A 2D slab of Mo2Te3S (space group Cm) (1 layer) was studied in rVV10, where its calculated smallest valence-to-conduction band gap at the same k-point equals 1.082 eV. KF (space group Fm-3m) was studied in PBE+D3, where its calculated smallest valence-to-conduction band gap at the same k-point equals 6.110 eV. When KF (Fm-3m) is measured, the band gap is 10.7 eV (rocksalt). A 2D slab of ZrPtS2Se2 (space group Pm) (2 layers) was studied in HSE06@PBE, where its calculated smallest valence-to-conduction band gap at the same k-point equals 1.491 eV. A (110) slab of Si (space group C2/m) (10.2 Å film, hydrogen-capped) was studied in DFT-PBEsol, where its calculated smallest valence-to-conduction band gap at the same k-point equals 1.648 eV. In experiments on bulk Si (Fd-3m), the smallest direct gap is 3.4 eV (298 K, at Γ). Within DFT-HSE06, the (001) surface of CaC2 (space group I4/mmm) (15.8 Å film) is found to have a calculated smallest valence-to-conduction band gap at the same k-point of 2.907 eV. A 2D slab of SnGeSe2 (space group Pmc21) (3 layers) was studied in DFT-PBE, where its calculated smallest valence-to-conduction band gap at the same k-point equals 0.644 eV. A (11-20) slab of norsethite BaMgC2O6 (space group R-3m) (7.5 Å film) was studied in HSE06@PBE, where its calculated smallest valence-to-conduction band gap at the same k-point equals 5.738 eV. Within DFT-PBEsol, a film with its surfaces parallel to the (010) planes of BaSnS2 (about 12 Å thick, with Ca for the outermost Ba) is found to have a calculated smallest valence-to-conduction band gap at the same k-point of 1.775 eV. A film with its surfaces parallel to the (100) planes of HfO2 (about 9 Å thick) was studied in DFT-PBEsol, where its calculated smallest valence-to-conduction band gap at the same k-point equals 3.323 eV. A (110) slab of beta-GaN (9.5 Å film) was studied in DFT-PBEsol, where its calculated smallest valence-to-conduction band gap at the same k-point equals 1.663 eV. Experiment gives bulk GaN (zincblende, F-43m) a band gap of 3.3 eV (low temperature). Within DFT-PBEsol, a (11-20) slab of Ga2AlPAs2 (space group P3m1) (7.9 Å film) is found to have a calculated smallest valence-to-conduction band gap at the same k-point of 1.403 eV. A (110) slab of rock-salt BaTe (space group Fm-3m) (4.9 Å film) was studied in DFT-HSE06, where its calculated smallest valence-to-conduction band gap at the same k-point equals 3.146 eV. A (010) slab of SnSiO4 (space group Cmmm) (9.7 Å film) was studied in DFT-PBEsol, where its calculated smallest valence-to-conduction band gap at the same k-point equals 1.422 eV. A film with its surfaces parallel to the (100) planes of ScIn3Te4 (about 8 Å thick, with Se for the outermost Te) was studied in rSCAN, where its calculated smallest valence-to-conduction band gap at the same k-point equals 1.153 eV. SiGe (space group Imm2) was studied in DFT-PBE, where its calculated smallest valence-to-conduction band gap at the same k-point equals 1.141 eV. Within DFT-PBEsol, HfGeO4 (space group P2/c) is found to have a calculated smallest valence-to-conduction band gap at the same k-point of 3.507 eV. A (10-10) film of CdSe (about 15 Å thick) was studied in DFT-PBEsol, where its calculated smallest valence-to-conduction band gap at the same k-point equals 1.004 eV. Within DFT-PBEsol, a (001) slab of B1 AgCl (5.4 Å film) is found to have a calculated smallest valence-to-conduction band gap at the same k-point of 2.151 eV. As measured, bulk AgCl (Fm-3m) has a smallest direct gap of 5.1 eV (roughly, at an unstated temperature, from the absorption edge). The (11-20) surface of Na2Li2TeSe (space group R3m) (11.8 Å film) was studied in HSE06@PBE, where its calculated smallest valence-to-conduction band gap at the same k-point equals 2.995 eV. CuAlTe2 (space group I-42d) was studied in PBEsol+D3, where its calculated smallest valence-to-conduction band gap at the same k-point equals 0.959 eV. As measured, it has a band gap of 2.18 eV (single crystal, 80 K, absorption edge from transmission and reflection). Within DFT-r2SCAN, a (001) slab of tetragonal CsReO4 (space group I41/amd) (14.7 Å film) is found to have a calculated smallest valence-to-conduction band gap at the same k-point of 4.540 eV. PbSnS2 (space group Pmc21) was studied in DFT-PBE, where its calculated smallest valence-to-conduction band gap at the same k-point equals 1.148 eV. Within DFT-HSE06, GeSSe (space group P3m1) is found to have a calculated smallest valence-to-conduction band gap at the same k-point of 1.499 eV. Within HSE06@PBE, 3R-MoS2 is found to have a calculated smallest valence-to-conduction band gap at the same k-point of 2.192 eV. SnGeO4 (space group Cmmm) was studied in HSE06@PBE, where its calculated smallest valence-to-conduction band gap at the same k-point equals 2.802 eV. A (110) slab of chalcopyrite LiInTe2 (space group I-42d) (9.2 Å film) was studied in DFT-r2SCAN, where its calculated smallest valence-to-conduction band gap at the same k-point equals 2.031 eV. Experimentally, bulk LiInTe2 (chalcopyrite, I-42d) has a band gap of 1.46 eV. A (010) slab of ZnWO4 (space group P2/c) (5.8 Å film) was studied in DFT-PBE, where its calculated smallest valence-to-conduction band gap at the same k-point equals 3.521 eV. A (10-10) slab of wurtzite CdTe (15.9 Å film) was studied in PW91, where its calculated smallest valence-to-conduction band gap at the same k-point equals 1.122 eV. Measurements on CdTe (P63mc) find a band gap of 1.47 eV (film, UV-Vis absorption). A (100) slab of InGaP2 (space group Pmn21) (6.0 Å film) was studied in DFT (LDA), where its calculated smallest valence-to-conduction band gap at the same k-point equals 1.409 eV. When bulk Ga0.5In0.5P (alloy, F-43m) is measured, the band gap is 1.85 eV (direct). Within DFT-r2SCAN, a sheet of HfSSe (space group P3m1) (4 layers) is found to have a calculated smallest valence-to-conduction band gap at the same k-point of 1.818 eV. α-quartz SiO2 was studied in DFT-PBE, where its calculated smallest valence-to-conduction band gap at the same k-point equals 6.253 eV. When SiO2 (P42/mnm) is measured, the optical gap is 8.75 eV (single crystal, 290 K, optical absorption threshold). Within DFT-HSE06, a (100) slab of GeSi2 (space group C2/m) (17.5 Å film, hydrogen-capped) is found to have a calculated smallest valence-to-conduction band gap at the same k-point of 1.524 eV.